{"compound": "hexagonal CuEuAs", "space_group": "#189", "method": "PBEsol", "volume [Å³ per atom]": 19.1}
{"compound": "rhombohedral Hg₃S₂Se", "space_group": "#160", "system": "in the unit cell of Cd₃S₂Se", "method": "r²SCAN", "bulk modulus [GPa]": 62}
{"compound": "hexagonal Au₅Ba", "space_group": "#191", "method": "PET-OMat-S (machine-learned potential)", "volume [Å³ per atom]": 23.0, "experimental value": "volume 21.23 Å³/atom (diffraction)"}
{"compound": "tetragonal GaNbZr", "space_group": "#139", "method": "PET-OMAD-S (machine-learned potential)", "lowest optical phonon at the zone centre (negative if imaginary) [cm⁻¹]": 94.74}
{"compound": "trigonal Pt₄SSe₆Te", "space_group": "#156", "method": "HSE06+D3(BJ)", "remark": "doubtful: it relaxed to a cell whose proportions differ from the given one's by over 8%", "density of states within about 0.4 eV of the Fermi level [states/eV per atom]": 0.203}
{"compound": "monoclinic MnS₆F₂", "space_group": "#12", "system": "magnetic moments reversed on every other (110) plane", "method": "rev-vdW-DF2", "computed band gap [eV]": 1.04}
{"compound": "C4F6", "space_group": "R-3m", "system": "+2% biaxial strain in the (0001) plane", "method": "HSE06+D3", "remark": "without LO-TO splitting", "top optical phonon [cm⁻¹]": 2441}
{"compound": "cubic SnTlCaNa", "space_group": "#216", "method": "PBEsol", "energy of formation [eV per atom]": -0.40}
{"compound": "Li2PbSn", "space_group": "F-43m", "method": "SevenNet-0 (machine-learned potential)", "remark": "doubtful: the cell is unstable against strain in DFT", "elastic constant C11 [GPa]": 23.15, "elastic constant C12 [GPa]": 34.86, "elastic constant C44 [GPa]": 6.33}
{"compound": "TiSSe", "space_group": "I212121", "method": "r²SCAN", "energy of formation [eV per atom]": -1.15}
{"compound": "tetragonal Ga₄InHgSe₈", "space_group": "#111", "method": "LAK", "density of states within about 0.4 eV of the Fermi level [states/eV per atom]": 0.284}
{"compound": "trigonal Ti₂WTa₃C₆", "space_group": "#164", "method": "LDA", "density of states within about 0.4 eV of the Fermi level [states/eV per atom]": 0.334}
{"compound": "tetragonal Pt₅Cr", "space_group": "#123", "method": "r²SCAN", "net moment [μB per atom]": 0.39}
{"compound": "tetragonal NiMn₃Y₂Si₄", "space_group": "#115", "method": "HISS", "net moment [μB per atom]": 1.20}
{"compound": "nitronium nitrate (dinitrogen pentoxide)", "system": "0.5 GPa", "method": "r²SCAN+D4", "volume [Å³ per atom]": 11.1, "experimental value": "N2O5 (P63/mmc) at ambient pressure: volume 11.89 Å³/atom (diffraction)"}
{"compound": "hexagonal titanium monoxide", "space_group": "#189", "system": "-1.5% (0001) biaxial strain", "method": "GFN1-xTB (tight binding)", "remark": "doubtful: so small a gap may close between the k-points", "computed band gap [eV]": 0.07}